{"formula": "L21 Ru₂FeSn", "xc": "r2SCAN", "cell volume per atom [Å³/atom]": 14.8, "observed": "volume 14.91 Å³/atom (diffraction)"}
{"formula": "LiLaSnSi", "sg": "Cmcm", "xc": "r2SCAN", "cell volume per atom [Å³/atom]": 22.3}
{"formula": "Li₂HgSiTe₄", "sg": "I4̄2m", "xc": "r2SCAN", "cell volume per atom [Å³/atom]": 30.6}
{"formula": "Sc₃Ru₂In", "sg": "P4/mmm", "xc": "r2SCAN", "cell volume per atom [Å³/atom]": 18.3}
{"formula": "ordered Hg₀.₅Zn₀.₅Se", "sg": "P4̄m2", "xc": "r2SCAN+rVV10", "cell volume per atom [Å³/atom]": 25.5}
{"formula": "CaBN", "sg": "Cmcm", "xc": "r2SCAN", "cell volume per atom [Å³/atom]": 12.6}
{"formula": "CsLuZnSe₃", "sg": "Cmcm", "xc": "HSE06", "cell volume per atom [Å³/atom]": 30.1}
{"formula": "Rb₂CaSiO₄", "sg": "I4̄", "xc": "LDA", "cell volume per atom [Å³/atom]": 16.7}
{"formula": "AlI₂Br", "sg": "Cmc2₁", "xc": "r2SCAN+D4", "cell volume per atom [Å³/atom]": 40.5}
{"formula": "HoAsS₄", "sg": "I4₁/acd", "xc": "r2SCAN+rVV10", "cell volume per atom [Å³/atom]": 23.2}
{"formula": "thallium(I) sulfide", "sg": "P4₂/mnm", "xc": "rev-vdW-DF2", "cell volume per atom [Å³/atom]": 46.1, "observed": "Tl2S (R3): volume 28.91 Å³/atom (diffraction)"}
{"formula": "Ti₂AsN", "sg": "P6₃/mmc", "xc": "r2SCAN", "cell volume per atom [Å³/atom]": 12.8}